Calculated properties

* MgZnO2 (C2/m), (010) surface, 7.6 Å film: HSE06@PBE calculated minimum direct energy gap 2.503 eV [experiment: MgZnO2 (alloy, P63mc): band gap = 4.5 eV (film)]
* InAl2BSb4 (R3m), (11-20) surface, 8.4 Å film: GGA-PBE calculated minimum direct energy gap 0.778 eV
* CaAl2Si2-type BaCd2As2, (10-11) face, 3.5 Å thick film: HSE calculated minimum direct energy gap 1.553 eV [experiment: bulk BaCd2As2 (CaAl2Si2-type trigonal, P-3m1): band gap = 0.4 eV (ceramic, four-probe electrical resistivity versus temperature)]
* Ge3Si (P3m1), (11-20) face, film thickness: 9.9 Å, termination: H: HSE calculated minimum direct energy gap 2.087 eV
* PbBrI (P3m1): HSE06@PBE calculated minimum direct energy gap 3.076 eV
* hexagonal antiperovskite Ba3NSb (P63/mmc), (11-20) surface, 7.6 Å film: RPBE calculated minimum direct energy gap 0.809 eV
* chlorargyrite (silver(I) chloride), (001) face, 16.9 Å thick film: HSE06@PBE calculated minimum direct energy gap 3.780 eV [experiment: bulk AgCl (Fm-3m): smallest direct gap = 5.15 eV (single crystal, direct transition at zone centre)]
* InTe (indium monotelluride) (R3m), two-dimensional crystal, thickness 1 layer: PBEsol+D3(BJ) calculated minimum direct energy gap 1.613 eV [experiment: InTe (P63/mmc): band gap = 2.1 eV (film, 1 layer, scanning tunnelling spectroscopy)]